{"compound": "tetragonal CuInSiTe4", "space_group": "#82", "method": "r2SCAN meta-GGA", "cell volume per atom [Å³ per atom]": 31.7}
{"compound": "rorisite (CaFCl)", "space_group": "P4/nmm", "method": "r2SCAN meta-GGA", "cell volume per atom [Å³ per atom]": 17.1, "observed": "volume = 17.23 Å³/atom (diffraction)"}
{"compound": "trigonal AlCuF6", "space_group": "#147", "method": "r2SCAN meta-GGA", "remark": "doubtful", "cell volume per atom [Å³ per atom]": 10.7}
{"compound": "Cd6ZrO8", "space_group": "Fm-3m", "system": "at 2 GPa", "method": "MACE-MPA-0 (machine-learned potential)", "cell volume per atom [Å³ per atom]": 14.3}
{"compound": "orthorhombic O2Sr", "space_group": "#62", "method": "rMS-RPBEl", "cell volume per atom [Å³ per atom]": 18.3, "observed": "O2Sr (I4/mmm): volume = 13.76 Å³/atom (diffraction)"}
{"compound": "monoclinic C4Ge5Si7", "space_group": "#6", "system": "+1% uniaxial strain along [001]", "method": "MACE-MPA-0 (machine-learned potential)", "cell volume per atom [Å³ per atom]": 15.7}
{"compound": "wurtzite InN", "method": "GFN1-xTB (tight binding)", "cell volume per atom [Å³ per atom]": 17.4, "observed": "volume = 15.39 Å³/atom (diffraction)"}
{"compound": "monoclinic HfSe3", "space_group": "#11", "method": "HSE06+D3", "cell volume per atom [Å³ per atom]": 23.7}
{"compound": "rhombohedral AgCo2In2Pd3", "space_group": "#160", "method": "DFT (PBEsol)", "cell volume per atom [Å³ per atom]": 15.2}
{"compound": "hexagonal Fe3Ta2V", "space_group": "#194", "method": "r2SCAN meta-GGA", "remark": "doubtful", "cell volume per atom [Å³ per atom]": 13.8}
{"compound": "NbCo3Te4", "space_group": "P-43m", "method": "DFT (PBEsol)", "cell volume per atom [Å³ per atom]": 21.8}
{"compound": "orthorhombic BiSbSiZn", "space_group": "#24", "method": "r2SCAN meta-GGA", "cell volume per atom [Å³ per atom]": 28.8}
{"compound": "LaFeNb2O7Br", "space_group": "P4/mmm", "method": "DFT (PBEsol)", "cell volume per atom [Å³ per atom]": 14.8}
{"compound": "Mo3RuIrPt", "space_group": "Amm2", "system": "-2.4% uniaxial strain along [001]", "method": "PET-OMat-S (machine-learned potential)", "cell volume per atom [Å³ per atom]": 14.9}
{"compound": "AgMnF3", "space_group": "Pm-3m", "method": "DFT-LDA", "cell volume per atom [Å³ per atom]": 12.5}
{"compound": "Pb6Zn4Se2TeS7", "space_group": "Pm", "method": "r2SCAN meta-GGA", "cell volume per atom [Å³ per atom]": 25.9}
{"compound": "rhombohedral Cr3S4", "space_group": "#148", "system": "at 8 GPa", "method": "mBEEF", "cell volume per atom [Å³ per atom]": 14.8, "observed": "Cr3S4 (C2/m) at ambient pressure: volume = 15.71 Å³/atom (diffraction)"}
{"compound": "trigonal As4CaMg5", "space_group": "#164", "method": "HSE06 hybrid DFT", "cell volume per atom [Å³ per atom]": 22.2}
{"compound": "cubic Br3HgK", "space_group": "#221", "method": "DFT (PBEsol)", "cell volume per atom [Å³ per atom]": 33.2}
{"compound": "TiMn2Se6", "space_group": "P-3m1", "system": "at 2 GPa", "method": "r2SCAN+rVV10", "cell volume per atom [Å³ per atom]": 20.3}
{"compound": "BaPb2Te3", "space_group": "P-3m1", "method": "DFT (PBEsol)", "cell volume per atom [Å³ per atom]": 36.2}
{"compound": "tetragonal AuNiSn4", "space_group": "#123", "method": "r2SCAN meta-GGA", "cell volume per atom [Å³ per atom]": 22.7}
{"compound": "trigonal HfS4Se6Sn4", "space_group": "#156", "system": "+2% biaxial strain in the (0001) plane", "method": "r2SCAN+rVV10", "cell volume per atom [Å³ per atom]": 25.4}
{"compound": "monoclinic N", "space_group": "#12", "system": "at 1 GPa", "method": "r2SCAN+D3(BJ)", "cell volume per atom [Å³ per atom]": 17.0}